First-principles data

According to GW (G0W0 from PBE), SnGeO4 in Pmn21 (+1.5% uniaxial strain along [100]) has a calculated minimum direct band gap of 1.900 eV.

At the PBEsol+D3(BJ) level, Zn5S3Se2 in R3m (at 3 GPa) shows a harmonic average of the effective mass of holes over crystal directions of 0.363 m₀.

According to DFT-PBEsol, NiCuAl in F-43m, cubic has a density of electronic states g(E) within roughly 0.2 eV on either side of the Fermi level of 0.534 states/eV per atom and a mean Fermi velocity ⟨vF⟩ of 7.157 10⁵ m/s.

At the DFT-PBEsol level, ScGaO3 in C2/m, monoclinic shows a V/N of 11.8 A^3/atom.

According to DFT-PBEsol, SiC2 in P-3m1 (-1% biaxial strain in the (0001) plane) has a V/N of 8.9 A^3/atom.

At the MACE-MPA-0+D3(BJ) (machine-learned potential) level, Ti2ZrS6 in P-3m1 shows a lowest zone-centre optic mode frequency (negative when imaginary) of 22.43 cm-1.

At the SCAN level, PtNiS2 in Pmmm, orthorhombic shows a density of electronic states g(E) within roughly 0.2 eV on either side of the Fermi level of 0.115 states/eV per atom.

At the DFT (LDA) level, YScAl2N4 in Pmm2, orthorhombic (under uniaxial strain of -4.5% in the [100] direction, other dimensions fixed) shows a calculated band gap of 0.52 eV.

At the rigid-ion Morse (force field) level, Cu2ZnSiO4 in P-3m1, trigonal (remark: without LO-TO splitting) shows an ω_max(Γ) of 1098 cm-1.

According to hybrid DFT (HSE06), Sc2BiAlO6 in R3 has a calculated band gap of 4.00 eV.

At the WC level, Zn3SSeTe in P3m1, trigonal shows a calculated minimum direct band gap of 0.314 eV.

According to AM05, LiGaGe in P63mc (+1% biaxial strain in the (0001) plane) has a V/N of 17.5 A^3/atom. In the lab, unstrained LiGaGe (P63mc) shows a volume of 17.07 Å³/atom (diffraction).

At the PET-MAD-S 1.6 (machine-learned potential) level, TiHfCN in P4/mmm shows a K0 of 228 GPa.

At the DFT-PBE level, VAu2Cu in Fmmm, orthorhombic shows a formation energy of 0.06 eV atom⁻¹.

At the DFT-PBEsol level, wurtzite InSb in P6_3mc, hexagonal shows a theoretical density of 5.672 g cm⁻³, an average distance from each atom to its closest neighbor of 2.821 Å, a unit-cell parameter a of 4.598 Å, a lattice constant c of 7.567 Å and a ⟨dNN⟩ (Sb site, 4-fold coordination) of 2.823 Å. In the lab, InSb (F-43m) shows a density of 5.775 g/cm³ (298 K). In the lab, InSb (P63mc) shows a = 4.571, c = 7.522 Å (nanostructure, X-ray diffraction).

At the DFT-PBE level, ZnSnO3 in R3c, rhombohedral ((0001) plane strained biaxially by +2%) shows a strain energy of 8.872 meV/atom and a mean in-plane normal stress in the tension-positive convention of 6.149 GPa.